Calculated properties

* Ti2PtAl3 [P63/mmc], +2% biaxial strain in the (0001) plane: PBEsol density of states within about 0.4 eV of the Fermi energy 0.946 states/eV per atom, electron spin polarization in an energy window around E_F -5.78 %, highest spin magnetic moment among all atomic sites 0.294 μ_B, strain energy 9.628 meV atom⁻¹, average in-plane stress (tensile positive) 4.719 GPa
* Mn2Co4GeSb [P4/mmm]: PBEsol+SOC density of states within about 0.2 eV of the Fermi energy 0.339 states/eV per atom, highest spin magnetic moment among all atomic sites 3.317 μ_B, maximum magnitude of the site-projected orbital moment 0.038 μ_B
* ZnPb3Se2Te2 [Cmmm]: HSE06 calculated band-gap energy 0.00 eV
* TaCo2 [Fd-3m], +1.5% biaxial strain parallel to (001): PET-OMat-S (machine-learned potential) mean atomic volume 12.9 Å^3/atom; vs experiment: unstrained TaCo2 (Fd-3m): volume 12.59 Å³/atom (diffraction)
* Ta2Nb2MoP5 [P-6m2]: PBEsol density of states within about 0.4 eV of the Fermi energy 0.299 states/eV per atom
* Hg5Se4Te [P3m1]: LDA calculated band-gap energy 0.00 eV
* C6H9N3S2 [P2_1], +3% biaxial strain parallel to (001): PET-OMAD-S+D3(BJ) (machine-learned potential) strain energy 0.907 meV atom⁻¹, average in-plane stress (tensile positive) 0.336 GPa
* Ni4AgCu [Amm2]: EAM (force field) bulk modulus K 123 GPa